CaCoIrSi₂ in No. 119 was studied in r2SCAN, where its resistivity at 300 K equals 11.8 μΩ cm. Within SevenNet-l3i5 (machine-learned potential), Co₂Cu₂NiPt in No. 123 (biaxial ε∥ = +1%, (001) plane) is found to have a lowest optical phonon at the zone centre (negative if imaginary) of 78.68 cm⁻¹. As measured, LiO (P63/mmc) at ambient pressure has an optical gap of 3.0 eV (powder, 295 K, UV/Vis diffuse reflectance). LiO in P42/mnm (at 3 GPa) was studied in HSE06, where its computed band gap equals 5.47 eV. Within r2SCAN, BaCaGa in No. 107 is found to have a formation energy of -0.32 eV/atom. Within r2SCAN, AgInZnZr in No. 99 is found to have a lattice constant a of 3.131 Å, a lattice constant c of 7.669 Å, a density of 8.375 g/cm³ and a mean distance to the nearest neighbour of 2.826 Å. CdCu₂Mg₂ in No. 139 was studied in MACE-MPA-0 (machine-learned potential), where its formation energy equals 0.15 eV/atom. Experimentally, Mo3Pt (Pm-3n) has a band gap of 0 eV (A15, a metal, no gap). Within HISS, Cr3Si-type Mo₃Pt is found to have a computed band gap of 0.00 eV. AlAuSe₂ in No. 166 was studied in r2SCAN, where its computed smallest direct gap equals 2.052 eV.